{"formula": "InGaAl₂O₆", "sg": "R3, rhombohedral", "case": "neutral O vacancy (4-fold site), cell size N_atoms = 40", "xc": "PBEsol+D3(BJ)", "calculated largest spacing between adjacent energy levels near the Fermi level [eV]": 2.058, "calculated HOMO-LUMO energy gap ΔEHL [eV]": 2.058}
{"formula": "ZnAl2Se4", "sg": "I-4", "xc": "PBE0@PBE", "calculated largest spacing between adjacent energy levels near the Fermi level [eV]": 3.901, "calculated HOMO-LUMO energy gap ΔEHL [eV]": 3.901, "experiment": "band gap 3.52 eV (at 13 K, by optical spectroscopy, on a single crystal)"}
{"formula": "Zn₂SnSiN₄", "sg": "Pc, monoclinic", "case": "substitutional Al impurity at the Zn site (site 1 of 2), 25% Al doping", "xc": "GGA-PBEsol", "calculated largest spacing between adjacent energy levels near the Fermi level [eV]": 1.419, "calculated HOMO-LUMO energy gap ΔEHL [eV]": 0.000}
{"formula": "zinc-blende GaP", "sg": "F-43m", "case": "Ge substituting for P, 12.5% Ge", "xc": "PBE+D3(BJ)", "calculated largest spacing between adjacent energy levels near the Fermi level [eV]": 1.020, "calculated HOMO-LUMO energy gap ΔEHL [eV]": 0.000, "experiment": "undoped GaP (zincblende, F-43m): band gap 2.2 eV (300 K)"}
{"formula": "Li₂H₂SeO₅", "sg": "P2₁, monoclinic", "case": "substitutional Hg impurity at the Li site (site 1 of 2), 12.5% Hg doping", "xc": "optB88-vdW", "remark": "doubtful: a missing or small moment may come from starting with too little spin, or none", "calculated largest spacing between adjacent energy levels near the Fermi level [eV]": 2.280, "calculated HOMO-LUMO energy gap ΔEHL [eV]": 0.000}
{"formula": "Sr₂TiMnO₆", "sg": "Fm-3m, cubic", "case": "neutral Ti on the Sr site, cell size N_atoms = 40", "xc": "GGA-PBE", "remark": "not the ground state; doubtful: the moment doesn't fit the electron count, so bands are partly filled on this k-mesh", "calculated largest spacing between adjacent energy levels near the Fermi level [eV]": 1.033, "calculated HOMO-LUMO energy gap ΔEHL [eV]": 0.000}
{"formula": "B3 AlP", "xc": "HSE06@PBE", "calculated largest spacing between adjacent energy levels near the Fermi level [eV]": 2.301, "calculated HOMO-LUMO energy gap ΔEHL [eV]": 2.301, "experiment": "band gap 2.42 eV (zincblende, 300 K, indirect)"}
{"formula": "spinel ZnCr₂Se₄", "case": "neutral Se vacancy, cell size N_atoms = 28", "xc": "r²SCAN", "remark": "doubtful: the moment doesn't fit the electron count, so bands are partly filled on this k-mesh", "calculated largest spacing between adjacent energy levels near the Fermi level [eV]": 0.215, "calculated HOMO-LUMO energy gap ΔEHL [eV]": 0.000, "experiment": "ZnCr2Se4 (Fd-3m): optical gap 1.28 eV (at room temperature, by optical measurement, on a single crystal)"}
{"formula": "corundum-type In₂O₃", "sg": "R-3c, rhombohedral", "xc": "r²SCAN", "calculated largest spacing between adjacent energy levels near the Fermi level [eV]": 1.798, "calculated HOMO-LUMO energy gap ΔEHL [eV]": 1.798, "experiment": "optical gap 3.7 eV (corundum (α))"}
{"formula": "HfZrS4", "sg": "P-3m1", "case": "neutral Zr vacancy, 36-atom cell", "xc": "PBE+D3(BJ)", "calculated largest spacing between adjacent energy levels near the Fermi level [eV]": 0.582, "calculated HOMO-LUMO energy gap ΔEHL [eV]": 0.582}
{"formula": "B3 BeSe", "case": "neutral Se vacancy, cell size N_atoms = 32", "xc": "PBE0", "calculated largest spacing between adjacent energy levels near the Fermi level [eV]": 3.284, "calculated HOMO-LUMO energy gap ΔEHL [eV]": 3.284, "experiment": "undoped BeSe (F-43m): band gap 4.2 eV"}
{"formula": "GeSi₂O₆", "sg": "C2, monoclinic", "case": "substitutional Bi impurity at the Si site, 1/8 substitution", "xc": "HSE06@PBE", "calculated largest spacing between adjacent energy levels near the Fermi level [eV]": 3.877, "calculated HOMO-LUMO energy gap ΔEHL [eV]": 1.542, "total spin moment ms of the cell [μB]": 1, "maximum local spin moment [μB]": 0.204}
{"formula": "Mo₂SSe₂Te", "sg": "P3m1, trigonal", "case": "substitutional Br impurity at the S site, 1/4 substitution", "xc": "HSE06", "calculated largest spacing between adjacent energy levels near the Fermi level [eV]": 0.491, "calculated HOMO-LUMO energy gap ΔEHL [eV]": 0.000, "maximum local spin moment [μB]": 0.325}
{"formula": "zinc-blende CuCl", "sg": "F-43m", "xc": "PBE+D3(BJ)", "calculated largest spacing between adjacent energy levels near the Fermi level [eV]": 0.427, "calculated HOMO-LUMO energy gap ΔEHL [eV]": 0.427, "experiment": "band gap 3.4 eV"}
{"formula": "MgHgS₂", "sg": "P-4m2, tetragonal", "xc": "GGA-PBE", "calculated largest spacing between adjacent energy levels near the Fermi level [eV]": 1.082, "calculated HOMO-LUMO energy gap ΔEHL [eV]": 1.082}
{"formula": "Mo4Se5S3", "sg": "P1", "xc": "HSE06@PBE", "calculated largest spacing between adjacent energy levels near the Fermi level [eV]": 1.345, "calculated HOMO-LUMO energy gap ΔEHL [eV]": 1.345}
{"formula": "AlBN₂", "sg": "R3m, rhombohedral", "case": "substitutional Si impurity at the N site (site 4 of 4), 1/16 substitution", "xc": "r²SCAN", "remark": "doubtful", "calculated largest spacing between adjacent energy levels near the Fermi level [eV]": 0.854}
{"formula": "ScAl3N4", "sg": "Pm-3m", "xc": "PW91", "calculated largest spacing between adjacent energy levels near the Fermi level [eV]": 2.047, "calculated HOMO-LUMO energy gap ΔEHL [eV]": 2.047}
{"formula": "ScZnInO₄", "sg": "Imma, orthorhombic", "xc": "GGA-PBE", "calculated largest spacing between adjacent energy levels near the Fermi level [eV]": 2.239, "calculated HOMO-LUMO energy gap ΔEHL [eV]": 2.239}
{"formula": "CsRbZrCl₆", "sg": "F-43m, cubic", "case": "neutral Cs vacancy, cell size N_atoms = 36", "xc": "GGA-PBEsol", "calculated largest spacing between adjacent energy levels near the Fermi level [eV]": 3.620, "calculated HOMO-LUMO energy gap ΔEHL [eV]": 0.000}
{"formula": "InGa₂P₃", "sg": "I-4m2, tetragonal", "xc": "r2SCAN+rVV10", "calculated largest spacing between adjacent energy levels near the Fermi level [eV]": 1.638, "calculated HOMO-LUMO energy gap ΔEHL [eV]": 1.638}
{"formula": "Zn2SeTe", "sg": "P3m1", "case": "neutral Te vacancy, 36-atom cell", "xc": "PBE0@PBE", "calculated largest spacing between adjacent energy levels near the Fermi level [eV]": 2.543, "calculated HOMO-LUMO energy gap ΔEHL [eV]": 2.543, "experiment": "undoped ZnSe0.5Te0.5 (alloy, F-43m): band gap 2.12 eV"}
{"formula": "MgCd2ZnS4", "sg": "P3m1", "case": "neutral Mg vacancy, 32-atom cell", "xc": "AM05", "remark": "doubtful: the moment doesn't fit the electron count, so bands are partly filled on this k-mesh", "calculated largest spacing between adjacent energy levels near the Fermi level [eV]": 1.738, "calculated HOMO-LUMO energy gap ΔEHL [eV]": 0.000}
{"formula": "Ga₂TiO₅", "sg": "C2/c, monoclinic", "case": "neutral O vacancy (site 3 of 3), cell size N_atoms = 32", "xc": "GGA-PBE", "calculated largest spacing between adjacent energy levels near the Fermi level [eV]": 1.214, "calculated HOMO-LUMO energy gap ΔEHL [eV]": 1.140}
{"formula": "SnGe₄STe₄", "sg": "Cm, monoclinic", "xc": "HSE06@PBE", "calculated largest spacing between adjacent energy levels near the Fermi level [eV]": 0.880, "calculated HOMO-LUMO energy gap ΔEHL [eV]": 0.880}
{"formula": "Cu₂GaAlO₄", "sg": "P-3m1, trigonal", "xc": "HSEsol", "calculated largest spacing between adjacent energy levels near the Fermi level [eV]": 2.849, "calculated HOMO-LUMO energy gap ΔEHL [eV]": 2.849, "experiment": "CuAl0.5Ga0.5O2 (alloy, R-3m): band gap 2.84 eV (optical absorption)"}
{"formula": "Mg₄AlNbO₈", "sg": "I-4, tetragonal", "xc": "HSE06@PBE", "calculated largest spacing between adjacent energy levels near the Fermi level [eV]": 5.166, "calculated HOMO-LUMO energy gap ΔEHL [eV]": 5.166}
{"formula": "Hf₃ZrO₈", "sg": "P-42m, tetragonal", "case": "neutral O vacancy (next to 1 Hf and 1 Zr), cell size N_atoms = 48", "xc": "HSE06@PBE", "calculated largest spacing between adjacent energy levels near the Fermi level [eV]": 3.505, "calculated HOMO-LUMO energy gap ΔEHL [eV]": 2.181}
{"formula": "HgMg4S5", "sg": "Cm", "case": "Br substituting for S (site 2 of 5), 1 in 15", "xc": "HSE06", "calculated largest spacing between adjacent energy levels near the Fermi level [eV]": 2.318, "calculated HOMO-LUMO energy gap ΔEHL [eV]": 0.000}
{"formula": "KCuZrS₃", "sg": "Cmcm, orthorhombic", "case": "substitutional Cd impurity at the Cu site, 1/6 substitution", "xc": "LAK", "calculated largest spacing between adjacent energy levels near the Fermi level [eV]": 1.085, "calculated HOMO-LUMO energy gap ΔEHL [eV]": 0.000, "experiment": "undoped KCuZrS3 (Cmcm): band gap 1.4 eV (powder, diffuse reflectance)"}
{"formula": "InAlN₂", "sg": "P3m1, trigonal", "xc": "HSE06@PBE", "calculated largest spacing between adjacent energy levels near the Fermi level [eV]": 1.941, "calculated HOMO-LUMO energy gap ΔEHL [eV]": 1.941, "experiment": "Al0.5In0.5N (alloy, wurtzite, P63mc): optical gap 2.56 eV (film, sputtered on sapphire, degenerate n-type 10^20-10^21 cm-3, Burstein-Moss shifted)"}
{"formula": "CsO₃Cl", "sg": "P2₁/m, monoclinic", "case": "substitutional Se impurity at the Cl site, 12.5% Se doping", "xc": "GGA-PBEsol", "calculated largest spacing between adjacent energy levels near the Fermi level [eV]": 4.590, "calculated HOMO-LUMO energy gap ΔEHL [eV]": 0.772}